K3NaH4 [Pm-3m] by PET-OMAD-S (machine-learned potential) (remark: doubtful: the cell and its end members may not have kept one structure) → formation energy referenced to the Fm$\bar{3}$m phases of NaH and KH 30.15 meV atom⁻¹
alpha-nickel(II) sulfide by PBEsol → volume per atom 12.7 Å³ per atom [lab value: volume = 13.60 Å³/atom (diffraction)]
intermetallic Li$_2$PdGa [No. 216] by r2SCAN → volume per atom 13.8 Å³ per atom
lithium antimonide [No. 225] by PBEsol (remark: doubtful) → ε(0) 20.8